DFT results

ScPtP in #62 / DFT (r2SCAN) / volume 15.8 Å³ per atom
LiCo₂F₈ in #2 / r2SCAN+U / density 3.59 g/cm³ / energy above competing phases 45 meV/atom
TiRuP in Pnma / DFT (r2SCAN) / shear modulus 110 GPa / Young's modulus 284 GPa
CsCoO2 in C2/c / r2SCAN+U / largest atomic moment 2.70 μB / magnetisation 0.00 T / lead of parallel spins over the best other order -211 meV per magnetic atom [experiment: CsCoO2 (Cmce): ordered moment = 2.628 μB (for Co, 300 K, neutron powder diffraction)]
YRh₃In₂ in #164 / DFT (r2SCAN) / shear modulus 45 GPa / Young's modulus 122 GPa
Hf2Os2Ir4B in I4/mmm / DFT (r2SCAN) / net magnetic moment 0.00 μB per atom
spinel MgAl₂Se₄ / r2SCAN+rVV10 / volume 22.0 Å³ per atom
K₂FeO₃ in #14 / r2SCAN+U / largest atomic moment 3.12 μB / magnetisation 0.00 T / lead of parallel spins over the best other order -52 meV per magnetic atom
wurtz-kesterite Ag₂FeSiS₄ / DFT (r2SCAN) / formation energy -0.50 eV per atom
CoTiVS₄ in #74 / DFT (r2SCAN) / largest atomic moment 2.16 μB / magnetisation 0.00 T / size of the spin polarisation at Fermi level 100 % / lead of parallel spins over the best other order -118 meV per magnetic atom
CuMn₃Se₄ in #160 / DFT (r2SCAN) / net magnetic moment 0.50 μB per atom
ArFe₂F₆ in #227 / r2SCAN+rVV10 / formation energy -2.33 eV per atom